Calculated properties

When LiSrVO4 (space group Cmcm) is calculated with r2SCAN, the net magnetic moment μ is 0.00 μ_B/atom.
When Rb2AgBiCl6 (space group P4/mmm) is calculated with PBE, the lowest optical-branch frequency at the BZ center (negative for an imaginary mode) is 11.58 cm⁻¹.
When an ultrathin sheet of TaSe2 is calculated with PBE, the vacuum work function is 5.36 eV.
We ran PBE on Ga2AlSbAs2 (space group Imm2) and found that its calculated lowest direct band-gap energy E_dir is 0.158 eV.
When ordered Hg0.25Zn0.75Se (space group P3m1) is calculated with PBE, the arithmetic mean of the Voigt and Reuss shear moduli is 21.35 GPa, the Young's modulus (Voigt–Reuss–Hill average) is 56.28 GPa, the C11 is 78.93 GPa, the C12 is 38.35 GPa and the C13 is 32.02 GPa.
When InAl5N6 (space group P3m1) (ε_biax = -2.4% in the (0001) plane, all other strains zero) is calculated with LDA, the strain energy is 21.22 meV per atom and the mean in-plane normal stress in the tension-positive convention is -12.84 GPa.
When PdFe2 (space group C2/c) is calculated with MACE-MPA-0 (machine-learned potential), the formation energy per atom is 0.04 eV atom⁻¹.
When MnCoNi4Al4 (space group P4mm) is calculated with LDA, the net magnetic moment μ is 0.43 μ_B/atom.
We ran PBE+D3(BJ) on Ga4TeSeS2 (space group P3m1) and found that its K_0 is 31 GPa.
When NdLa (space group R-3m) (ε_biax = +1.5% in the (0001) plane, all other strains zero) is calculated with PBEsol, the density of states within about 0.2 eV of the Fermi energy is 8.138 states/eV per atom, the mean Fermi velocity ⟨v_F⟩ is 0.670 10⁵ m/s, the near-E_F spin polarization is 82.42 % and the largest local magnetic moment (spin contribution) is 3.527 μ_B.
We ran r2SCAN on smithsonite (ZnCO3) (space group R-3c) (-0.8% biaxial strain in the (0001) plane) and found that its harmonic average of the effective mass of holes over crystal directions is 1.680 mₑ, its strain energy is 1.134 meV per atom and its mean in-plane normal stress in the tension-positive convention is -2.458 GPa.
When CsPbBr3 (space group Amm2) (+2.4% uniaxial strain along [010], other dimensions held) is calculated with r²SCAN+rVV10, the calculated energy band gap is 2.20 eV.
Experimentally, unstrained Sr3MgPtO6 (R-3c) has a = 9.643, c = 11.111 Å (293 K, diffraction). When Sr3MgPtO6 (space group R-3c) (-1.6% [1-100] uniaxial strain) is calculated with PBE, the cell length a is 9.627 Å, the lattice parameter c is 11.26 Å, the calculated density is 6.305 g cm⁻³, the ⟨d_NN⟩ is 2.178 Å, the shortest Sr–neighbor distance in the first coordination shell is 2.468 Å and the distance from Sr to its farthest first-shell neighbor is 2.758 Å.
We ran PW91 on an ultrathin sheet of Zr3Cl4F2 (uniaxial ΔL/L_0 = -1.5% along the in-plane direction orthogonal to a shortest lattice vector) (remark: doubtful) and found that its electron effective mass is 1.03 mₑ.
When HfTiNi2Sn2 (space group Pmn21) (biaxial ε_∥ = +1.5%, (100) plane) is calculated with PBE, the cell volume per atom is 18.7 Å³ per atom.
When ordered RuGe0.75Si0.25 (space group R3) (biaxial ε_∥ = -2.25%, (0001) plane) is calculated with PBEsol, the strain energy is 19.65 meV per atom and the mean in-plane normal stress in the tension-positive convention is -10.05 GPa.
Measurements on unstrained KNbO3 (P4mm) find a volume of 12.98 Å³/atom (diffraction). When KNbO3 (space group P4mm) (+1.6% uniaxial strain along [100]) is calculated with PBEsol, the cell volume per atom is 12.9 Å³ per atom.
When spinel CdY2Se4 (+1.5% shear, axes [110] and [001]) is calculated with PBEsol, the calculated lowest direct band-gap energy E_dir is 0.454 eV.
When Nb8Al2C3N3 (space group P-3m1) is calculated with MACE-MPA-0 (machine-learned potential), the formation energy per atom is -0.70 eV atom⁻¹.
We ran PBE on Li2TaNbO6 (space group R-3) (biaxial ε_∥ = -1%, (0001) plane) and found that its calculated energy band gap is 2.84 eV.
We ran PBE on Zr2N2O (space group I4/mmm) and found that its arithmetic mean of the Voigt and Reuss shear moduli is 38.98 GPa, its Young's modulus (Voigt–Reuss–Hill average) is 107.5 GPa, its Poisson's ratio (Hill) is 0.379, its speed of sound (longitudinal, polycrystalline) is 6.916 km s⁻¹ and its transverse sound velocity v_t of the polycrystalline aggregate is 3.051 km s⁻¹.
When ZnSiO3 (space group Imm2) (biaxial ε_∥ = -1%, (010) plane) is calculated with PBEsol+D3, the electron effective mass is 0.35 mₑ.
When ordered Sc0.5Ga0.5N (space group P3m1) is calculated with PET-OMAD-S (machine-learned potential), the formation energy per atom is -1.11 eV atom⁻¹.
When Ge (space group P43212) (+2.4% [110] uniaxial strain) is calculated with GFN1-xTB (tight binding), the lowest optical-branch frequency at the BZ center (negative for an imaginary mode) is 53.41 cm⁻¹.
When RbAsTe2 (space group P4/mbm) (lattice fixed to that of KAsTe2) is calculated with PBEsol, the calculated energy band gap is 0.00 eV.
We ran GFN1-xTB (tight binding) on NbWMo2S8 (space group P-6m2) (remark: doubtful: it relaxed to a cell whose proportions differ from the given one's by over 8%) and found that its C33 is 90.33 GPa, its C44 is 3.81 GPa and its Poisson's ratio (Hill) is 0.328.
When TaVW2 (space group P2/m) is calculated with PET-OMat-S (machine-learned potential), the formation energy per atom is -0.05 eV atom⁻¹.
When ordered Cd3P1.5As0.5 (space group R-3m) is calculated with PBEsol, the formation energy per atom is 0.15 eV atom⁻¹.
We ran r2SCAN on cubic SrSnO3 (space group Pm-3m) (at p = 4 GPa) and found that its electron effective mass is 0.24 mₑ.
Experiment gives unstrained LaSb (NaCl type, Fm-3m) a band gap of 0 eV (a metal, no gap). When B1 LaSb (biaxial ε_∥ = +2%, (001) plane) is calculated with WC+SOC, the calculated energy band gap is 0.00 eV.
When ordered Hf0.5Zr0.5N (space group P-6m2) is calculated with PET-MAD-S 1.6 (machine-learned potential) (remark: without LO-TO splitting), the maximum zone-center phonon frequency (no LO-TO splitting) is 646 cm⁻¹.
When Ti3NbSi4 (space group Pmmm) is calculated with LDA+SOC, the calculated energy band gap is 0.00 eV.